PBE gives stishovite (SiO2) [No. 136] a calculated minimum direct band gap of 5.075 eV. Measurements on it find an optical gap of 8.75 eV (single crystal, 290 K, optical absorption threshold).

r2SCAN predicts that TiCrC2 [Fd-3m] (remark: doubtful: it includes the strain energy of another functional's geometry) has a formation enthalpy of -0.46 eV per atom.